Calculations on C11b TaNi2 with r²SCAN+rVV10 yield a volume per atom of 12.8 Å^3/atom. In experiments on it, the volume is 13.23 Å³/atom (diffraction). With DFT (r2SCAN), we obtain for Cu2GaAlS4 (I-4, no. 82) a volume per atom of 18.5 Å^3/atom. Calculations on Sc3Te2Se (P-3m1, no. 164) with hybrid DFT (HSE06) yield a volume per atom of 23.4 Å^3/atom. Calculations on CuBS2 (I-42d, no. 122) (+4.5% axial strain in the [001] direction) with PET-MAD-S 1.6+D3(BJ) (machine-learned potential) yield a volume per atom of 14.1 Å^3/atom. Calculations on HfPdCuSn2 (I-4m2, no. 119) with hybrid DFT (HSE06) yield a volume per atom of 19.3 Å^3/atom. With rigid-ion Morse (force field), we obtain for nickel oxide (R-3m, no. 166) a volume per atom of 9.2 Å^3/atom. Experimentally, NiO (Fm-3m) has a volume of 9.08 Å³/atom (diffraction). Calculations on AlGaTe3 (Cc, no. 9) (+2% (100) biaxial strain) with HSE12s yield a volume per atom of 33.4 Å^3/atom. With DFT (r2SCAN), we obtain for Ca2VO3 (Immm, no. 71) (+0.8% axial strain in the [010] direction) a volume per atom of 12.3 Å^3/atom. Calculations on Fe6Pt4NiPd (I4/mmm, no. 139) with optPBE-vdW yield a volume per atom of 13.7 Å^3/atom. With BEEF-vdW, we obtain for β-krypton difluoride (P42/mnm, no. 136) a volume per atom of 22.3 Å^3/atom. Calculations on Hf2TaMoS4Se4 (C2/m, no. 12) with rVV10 (remark: not the ground state) yield a volume per atom of 22.7 Å^3/atom. Calculations on β-BaZn2As2 with DFT (r2SCAN) yield a volume per atom of 23.1 Å^3/atom. Measurements on BaZn2As2 (Pnma) find a volume of 23.19 Å³/atom (diffraction).